Simulation summary

RhCo2Ni2 (Immm) by PBEsol -> magnetic moment 1.09 μB/atom
titanium vanadium oxide Ti3VO8 (C222, orthorhombic) by LDA -> magnetic moment 0.07 μB/atom
B20 MnSi (P2_13, cubic) by PBE -> magnetic moment 0.46 μB/atom [measured: saturation moment per atom 0.2 μB (cubic B20, single crystal, SQUID magnetometry)]
rutile O2V (P4_2/mnm, tetragonal), (001) facet, d_slab = 5.6 Å by AM05 -> magnetic moment 0.33 μB/atom
Fe-Co-Ni compound Fe2CoNi (P4/mmm, tetragonal), (110) facet, d_slab = 6.8 Å by PBEsol -> magnetic moment 1.77 μB/atom
Mn2SiGe (P21), (100) surface, 13.8 Å film by LDA -> magnetic moment 0.68 μB/atom
titanium vanadium tantalum oxide TiV2TaO8 (Pm, monoclinic) by SCAN -> magnetic moment 0.25 μB/atom
orthorhombic MnP, (100) facet, d_slab = 7.8 Å by PBE -> magnetic moment 1.03 μB/atom
Cu-Ru compound CuRu3 (Pm-3m, cubic), (111) facet, d_slab = 6.5 Å by vdW-DF-cx -> magnetic moment 0.17 μB/atom
CoNiB (Ima2) by PBEsol (remark: doubtful) -> magnetic moment 0.11 μB/atom
VAsBr (P3m1), sheet, 2 layers by LDA -> magnetic moment 0.17 μB/atom
Co (Fm-3m), (001) surface, 13.9 Å film by r²SCAN -> magnetic moment 1.83 μB/atom
Cr2SOBr2, sheet by r²SCAN -> magnetic moment 1.00 μB/atom
vanadium selenide VSe2 (P-3m1, trigonal), nanosheet, 4 monolayers by vdW-DF-cx (remark: not the ground state) -> magnetic moment 0.16 μB/atom
fcc Ni, (111) facet, d_slab = 10.0 Å by PBE -> magnetic moment 0.65 μB/atom
CrFe2, (10-10) film, about 10 Å thick ({211} on the underlying cubic axes), with Mn for the outermost Fe by r²SCAN (remark: doubtful) -> magnetic moment 1.30 μB/atom
Co-Ni-Fe compound CoNi2Fe (P4/mmm, tetragonal) by PBE -> magnetic moment 1.41 μB/atom
rubidium iron molybdenum oxide RbFeMo2O8 (P-3m1, trigonal), (10-10) facet, d_slab = 9.7 Å by LDA -> magnetic moment 0.25 μB/atom
inverse Heusler Mn2RuSi (F-43m, cubic) by revTPSS (remark: doubtful) -> magnetic moment 0.50 μB/atom
Cl2NiO2Sn (Pmm2, orthorhombic) by LDA -> magnetic moment 0.33 μB/atom
FeCoPtNi (P4mm) by LDA (remark: doubtful) -> magnetic moment 1.32 μB/atom [measured: FeCoPtNi (alloy, Fm-3m): saturation moment per atom 1.452 μB (50 K, isothermal magnetization)]
Fe, slab model of the (0001) surface, ca. 10 Å thick, outermost iron exchanged for ruthenium by LDA -> magnetic moment 0.10 μB/atom
L10 FeNi (P4/mmm, tetragonal), (101) facet, d_slab = 6.2 Å by PBEsol -> magnetic moment 1.72 μB/atom
CdCl2-type CoCl2 (R-3m), sheet, 1 layer by LDA (VWN) -> magnetic moment 1.00 μB/atom